According to LDA, L12 YPd3 has a net magnetization of 0.00 μB per atom. At the LDA level, Hg3AsS4Br [P6_3mc, no. 186] shows a heat of formation of -0.24 eV per atom. At the r2SCAN+rVV10 level, cubic BaTiO3 [Pm-3m] shows a polycrystalline shear modulus G of 122 GPa, a polycrystalline Young's modulus E of 301 GPa, an aggregate Poisson's ratio of 0.230, a single-crystal elastic constant C11 of 327 GPa, a single-crystal elastic constant C12 of 116 GPa and a single-crystal elastic constant C13 of 116 GPa. When it is measured, the Young's modulus is 120 GPa (cubic, ceramic, above Tc), the C11 is 214 GPa (cubic) and the C12 is 140 GPa (cubic). When BaTiO3 (P4mm) is measured, the shear modulus is 37 GPa (298 K) and the Poisson's ratio is 0.3 (ceramic, poled, 5.55 g/cm3). At the r2SCANh level, fergusonite LaNbO4 [C2/c] shows an a-axis length of 7.376 Å, a b-axis length of 11.535 Å, a lattice constant c of 5.223 Å and a β of 131.36 deg. Experiment gives it a = 7.358, b = 11.538, c = 5.213 Å (single crystal, single-crystal X-ray diffraction, on the paper's own axes). At the PBE+D3 level, Cs2Sb [Pnma, no. 62] shows a heat of formation of -0.43 eV per atom. At the revPBE+D3 level, CsCl-type TiOs shows a heat of formation of -0.74 eV per atom. At the r2SCAN0 level, trirutile NiTa2O6 shows an a-axis length of 4.701 Å and a lattice constant c of 9.088 Å. Measurements on it find a = 4.722, c = 9.15 Å (tri-rutile, powder, diffraction). At the revPBE+D3 level, cubic Co3O4 (remark: D3 may have made this false) shows a computed band-gap energy of 0.39 eV. According to PBE0, ZrB12 [Fm-3m, no. 225] has a mean atomic volume of 7.7 Å³/atom. When it is measured, the volume is 7.81 Å³/atom (140 K, diffraction). At the BLYP level, perovskite HoCoO3 shows a mean atomic volume of 10.8 Å³/atom. As measured, HoCoO3 (Pnma) has a volume of 10.27 Å³/atom (diffraction). According to vdW-DF2, Bi2Mo2O9 [P21/c] has a heat of formation of -2.03 eV per atom. According to rev-vdW-DF2, Os [P63/mmc] has a single-crystal elastic constant C33 of 846 GPa, a single-crystal elastic constant C44 of 260 GPa and a single-crystal elastic constant C66 of 262 GPa. In the lab, Os (P63/mmc) shows a C33 of 819.9 GPa (single crystal, 300 K), a C44 of 259.2 GPa (single crystal, 300 K) and a C66 of 268 GPa (single crystal). At the r2SCAN+D4 level, L12 ErPt3 shows an a-axis length of 4.055 Å. In the lab, it shows a = 4.05 Å (ordered Cu3Au type). At the r2SCAN level, YCd4O(BO3)3 [Cm] shows a cohesive energy (E_c) of 5.30 eV per atom. According to PBEsol, Reuss's bound at 300 K, on the crystal relaxed again in that, rocksalt CaTe has an incompressibility of 39 GPa. Experimentally, it has a bulk modulus of 42 GPa (rock-salt). According to r2SCAN+rVV10, corrected for spin-orbit coupling, Sr2Bi2O5 [Pnma, no. 62] has a computed band-gap energy of 2.57 eV. At the r2SCANh level, cotunnite-type SnCl2 (cell and ions relaxed in r2SCAN+rVV10) shows a computed band-gap energy of 3.98 eV. Experiment gives it a band gap of 3.9 eV (300 K, diffuse reflectance). According to PBEsol, K3NaSn3Se8 [P4/nbm] has a computed smallest direct band-gap energy E_g,dir of 1.43 eV. According to r2SCAN, lacunar spinel GaV4S8 [F-43m, no. 216] has an a-axis length of 9.703 Å. Experiment gives it a = 9.661 Å (diffraction). At the PBE+D3 level, hexagonal MnAs (remark: in its own antiferromagnetic order) shows a net magnetization of 0.00 μB per atom. In experiments on it, the saturation moment per atom is 1.7 μB (NiAs type). At the HSEsol level, hübnerite (MnWO4) shows an ion-clamped dielectric constant of 4.83. In the lab, it shows an electronic permittivity of 5.48 (monoclinic wolframite-type, single crystal, along b, 10 K, polarized infrared reflectivity). According to BLYP, alpha-Al2O3 [R-3c, no. 167] has a mean atomic volume of 8.9 Å³/atom. In experiments on Al2O3 (R-3c), the volume is 8.47 Å³/atom (diffraction). According to rVV10, Y3Ga5O12 [Ia-3d, no. 230] has a longitudinal elastic wave velocity of 6.89 km s⁻¹, a transverse elastic wave velocity of 3.79 km s⁻¹ and a Debye temp. of 548 K. Measurements on it find a Debye temperature of 584.5 K (garnet). According to rVV10, IrGe [Pnma, no. 62] has an a-axis length of 5.646 Å, a b-axis length of 3.692 Å and a lattice constant c of 6.387 Å. When it is measured, a = 5.6, b = 3.494, c = 6.287 Å (295 K, powder X-ray diffraction, on the paper's own axes).